N4TaTi2W [No. 139]
functional: PBEsol
heat of formation: -1.26 eV/atom

ordered Zn0.4Cd0.6Te [No. 119]
functional: PET-OMat-S (machine-learned potential)
heat of formation: -0.46 eV/atom

ordered Ta0.25Nb0.75P [No. 8]
functional: r2SCAN
heat of formation: -1.09 eV/atom

CdHgSeTe [No. 24]
functional: LDA
heat of formation: -0.28 eV/atom

Ga5P2As3 [C2]
functional: r2SCAN
heat of formation: -0.48 eV/atom

NiPtW2 [No. 25]
functional: MS-B86bl
heat of formation: -0.11 eV/atom

ScGa4AlN6 [P3m1]
functional: r2SCAN
heat of formation: -0.98 eV/atom

TaVSi2 [P2/m]
functional: TM
heat of formation: -0.40 eV/atom

TiTe2Se [P21/m]
functional: LDA
heat of formation: -0.67 eV/atom

CCsFO3Pb [No. 187]
functional: PBEsol
heat of formation: -1.85 eV/atom

Ti2Ga [I4/mmm]
functional: rSCAN
remark: doubtful: it includes the strain energy of another functional's geometry
heat of formation: -0.40 eV/atom
expt.: Ti2Ga (P63/mmc): formation enthalpy = -117 kJ/mol (powder, 298 K, direct synthesis calorimetry)

CaCu2C2 [Fddd]
functional: r2SCAN
heat of formation: 0.57 eV/atom

GeHf2 [No. 140]
functional: r2SCAN
heat of formation: -0.72 eV/atom

AlAu5Hf [No. 123]
functional: HSE06
remark: doubtful: it includes the strain energy of another functional's geometry
heat of formation: -0.28 eV/atom

Al4NAs2Bi [I-4]
functional: PBEsol
heat of formation: -0.34 eV/atom

Cs3NaAu4 [Pm-3m]
functional: HSE06
heat of formation: -0.14 eV/atom